PBEsol gives BaCuSnO4 (I4mm) an E_form of -1.48 eV per atom.
PBE gives a sheet of In6TeSSe4 (+1.6% uniaxial strain in its plane, at right angles to a shortest lattice vector) a strain energy per atom of 1.003 meV/atom and a 2D uniaxial stress σ (positive in tension) of 0.718 N/m.
PBE gives Li₂NbOsO₆ (R3̄) a DOS within ~0.2 eV of E_F of 0.381 states/eV per atom, a near-E_F spin polarization of 47.96 % and a maximum site-projected spin moment of 1.546 μ_B.
PET-MAD-S 1.6 (machine-learned potential) predicts that δ-Ni₂Si has a volume per atom of 10.6 A^3/atom. In the lab, it shows a volume of 10.92 Å³/atom (diffraction).
PBEsol predicts that Ba₃WO₆ (R3̄) ((0001) plane strained biaxially by +1.6%, remaining dimensions unchanged) (remark: doubtful) has a harmonic mean of the directional hole effective masses of 4.266 m0.
PBE predicts that HfTiSiGe (Pmma) has a lattice parameter along the a axis of 7.636 angstrom, a cell length b of 3.811 angstrom, a c-axis length of 4.670 angstrom, a density of 7.992 g/cm^3 and a nearest-neighbor distance averaged over all atoms of 2.699 angstrom.
r²SCAN gives ScNbO4 (Cmmm) an E_form of -3.35 eV per atom.
PBE gives LaHf₃Bi₅ (P6̄2m) (at 4.5 gigapascals) a volume per atom of 36.7 A^3/atom.
PBEsol gives TaNbIr₂ (P4/mmm) a lowest zone-center optical phonon frequency (negative if imaginary) of 91.71 cm^-1.
PBE predicts that MgMn₄S₆ (R3̄) has a total magnetic moment per atom of 0.04 μB/atom.
PBE+D3(BJ) predicts that AlB₆N₇ (Fmm2) (at 4 gigapascals) has a calculated smallest valence-to-conduction band gap at the same k-point of 3.393 eV.
rigid-ion Morse (force field) gives cassiterite (SnO₂) (at 6 gigapascals) a volume per atom of 11.7 A^3/atom. Experimentally, SnO2 (P42/mnm) at ambient pressure has a volume of 11.97 Å³/atom (diffraction).
r²SCAN gives wurtzite BN (+3% strain along the [0001] axis, no transverse cell relaxation) (remark: without LO-TO splitting) a highest phonon wavenumber at q = 0 (without LO–TO splitting) of 1121 cm^-1. When unstrained BN (hexagonal, AA' stacking, P63/mmc) is measured, the highest zone-centre phonon is 1367 cm⁻¹ (infrared spectroscopy).
LDA gives 21R-SiC a DOS within ~0.4 eV of E_F of 0.184 states/eV per atom.
PBEsol predicts that SnSiO₄ (Cmmm) ((001) plane strained biaxially by -1%) has a lattice parameter along the a axis of 6.213 angstrom, a cell length b of 6.373 angstrom, a c-axis length of 2.977 angstrom, a density of 5.940 g/cm^3, a nearest-neighbor distance averaged over all atoms of 1.831 angstrom and a shortest O–X distance (X in the first shell) of 1.743 angstrom.
PBE predicts that PbBeS2 (I4/mcm) has a lowest zone-center optical phonon frequency (negative if imaginary) of -54.65 cm^-1.